Calculated properties

Within vdW-DF-cx, orthorhombic Ba3GeS5 in Pnma, orthorhombic is found to have a theoretical smallest direct gap of 2.13 eV. In the lab, Ba3GeS5 (Pnma) shows a band gap of 3.0 eV (orthorhombic, single crystal).
Within HSE06+D3, A15 Ti3Ir in Pm-3n, cubic is found to have a net magnetic moment μ of 0.33 μB/atom.
Within QSGW with the vertex, rock-salt yttrium nitride in Fm-3m, cubic (r²SCAN-relaxed geometry) is found to have a theoretical smallest direct gap of 2.02 eV. As measured, YN (Fm-3m) has a smallest direct gap of 1.45 eV (powder, optical absorption edge).
Within rev-vdW-DF2, pyrite-type PtSb2 in Pa-3 is found to have a K0 of 108 GPa.
Within HSEsol, γ-copper(I) iodide in F-43m, cubic is found to have an elastic constant C33 of 56.2 GPa, an elastic constant C44 of 22.0 GPa and an elastic constant C66 of 22.0 GPa. In experiments on it, the C44 is 18.2 GPa (sphalerite).
spinel CdCr2O4 in Fd-3m (on the r2SCAN+U structure) was studied in r2SCAN+U with independent particles and r2SCAN+U's gap, where its optical dielectric constant equals 5.00. Experimentally, it has an electronic permittivity of 4.6 (cubic spinel, single crystal, infrared reflectivity fit).
Within r2SCAN, orthorhombic K3Cu3Th2S7 in Cmcm, orthorhombic is found to have a ΔHf of -1.54 eV/atom.
spinel LiTi2O4 in Fd-3m, cubic was studied in r2SCAN+D3, where its ΔHf equals -3.12 eV/atom.
Within PBE, beta-Bi2Mo2O9 (remark: of the electrons alone, at long wavelengths) is found to have a real part of the refractive index of 2.28 and an optical birefringence of 0.0420.
Within optB86b-vdW, paramelaconite (Cu4O3) is found to have an atomic volume of 12.1 Å3/atom. In the lab, it shows a volume of 12.09 Å³/atom (diffraction).
Within mBJ, Nd2Te3 in Pnma (on the r2SCAN+rVV10 structure) (remark: 4f levels left out) is found to have a theoretical bandgap of 0.31 eV. Experiment gives Nd2Te3 (phase not stated) a band gap of 0.8 eV.
monoclinic K4Ge(P2S6)2 in C2/c, monoclinic was studied in r2SCAN, where its atomic volume equals 26.8 Å3/atom. When K4Ge(P2S6)2 (C2/c) is measured, the volume is 25.91 Å³/atom (293 K, diffraction).